Crystal & Symmetry & Case & experiment & Theory & Volume [Å³ per atom] \\
\hline
MgLu2TiO6 & P4/mmm & - & - & MACE-MPA-0 (machine-learned potential) & 11 \\
ordered W$_{0.5}$Mo$_{0.5}$ & Cmmm & +0.75% biaxial strain in the (010) plane & - & PBE & 16 \\
RhCoAs & Pnma & - & volume 12.99 Å³/atom (diffraction) & PBE & 13 \\
PtTe & R-3m & - & volume 22.65 Å³/atom (diffraction) & rev-vdW-DF2 & 23 \\
TiS2 & P42/nmc & at 4 GPa & TiS2 (C2/m) at ambient pressure: volume 39.12 Å³/atom (diffraction) & LDA & 17 \\
SnSi6C7 & R3m & - & - & PBEsol & 11 \\
V4Zn5 & I4/mmm & +1.6% biaxial strain in the (001) plane & unstrained V4Zn5 (I4/mmm): volume 14.22 Å³/atom (diffraction) & PBEsol & 14 \\
InGaAlP$_3$ & P3m1 & -0.75% uniaxial strain along [1-100] & - & PBE & 23 \\
CoNi$_2$ & Fm-3m & - & - & SevenNet-0 (machine-learned potential) & 13 \\
Mg$_2$SO & P4/mmm & -1% biaxial strain in the (001) plane & - & PET-MAD-S 1.6+D3(BJ) (machine-learned potential) & 13 \\
CsInVF5 & Imma & - & - & PBE+U & 21 \\
InP & - & +2% uniaxial strain along [111] & unstrained InP (F-43m): volume 25.03 Å³/atom (diffraction) & PBEsol & 26 \\
rhombohedral Sb & - & -1.2% uniaxial strain along [0001] & unstrained Sb (R-3m): volume 30.21 Å³/atom (299 K, diffraction) & PET-OMat-S (machine-learned potential) & 32 \\
Nb$_2$CN & Imm2 & - & - & PET-MAD-S 1.6 (machine-learned potential) & 11 \\
cubic BaTiO$_3$ & Pm-3m & +1.6% biaxial strain in the (110) plane & unstrained BaTiO3 (Pm-3m): volume 13.61 Å³/atom (diffraction) & PBE & 13 \\
La2NiAlO6 & P4/mmm & - & - & PBE & 11 \\
GaPO$_4$ & I-4 & - & GaPO4 (P3121): volume 12.60 Å³/atom (173 K, diffraction) & PBE+D3 & 15 \\
Hf3NbO8 & P-4m2 & -2% biaxial strain in the (001) plane & - & PBE & 11 \\
L12 NiPt$_3$ & Pm-3m & - & - & PBE & 15 \\
marcasite-type OsP$_2$ & Pnnm & +1.6% uniaxial strain along [010] & unstrained OsP2 (Pnnm): volume 14.64 Å³/atom (diffraction) & CHGNet 0.3.0+D3(BJ) (machine-learned potential) & 14 \\
Ga2SeS & P-6m2 & -1% biaxial strain in the (0001) plane & - & PBE+D3(BJ) & 23 \\
YPb$_2$ & P6/mmm & - & YPb2 (Cmcm): volume 27.77 Å³/atom (diffraction) & BLYP & 32 \\
reidite (ZrSiO$_4$) & - & - & volume 10.09 Å³/atom (diffraction) & PET-OMAD-S (machine-learned potential) & 10 \\
ordered Ga$_{1.5}$Al$_{0.5}$O$_3$ & Cm & -2.4% uniaxial strain along [010] & - & PBE & 11 \\
Ba$_2$Sb$_2$O$_5$ & P2$_1$/c & +2% biaxial strain in the (001) plane & - & r2SCAN & 18 \\
Zr$_4$CdAlC$_2$ & P-6m2 & -1.5% biaxial strain in the (0001) plane & - & PBE & 17 \\
ordered Hf$_{0.25}$Ti$_{0.75}$O$_2$ & C222 & +2.4% uniaxial strain along [010] & - & PET-OMAD-S (machine-learned potential) & 12 \\
WO3 & P-421m & -1.2% biaxial strain in the (001) plane & unstrained WO3 (P21/c): volume 13.24 Å³/atom (diffraction) & PBE & 14 \\
HfZr2S6 & P-3m1 & - & - & PBEsol & 18 \\
TaO$_2$F & P4$_2$/mmc & -2.4% biaxial strain in the (100) plane & - & PET-MAD-S 1.6 (machine-learned potential) & 14 \\
Hf$_3$Nb$_2$N$_5$ & R-3m & at 3 GPa & - & r2SCAN & 11 \\
trigonal GeSb$_2$Te$_4$ & - & - & - & PBE & 30 \\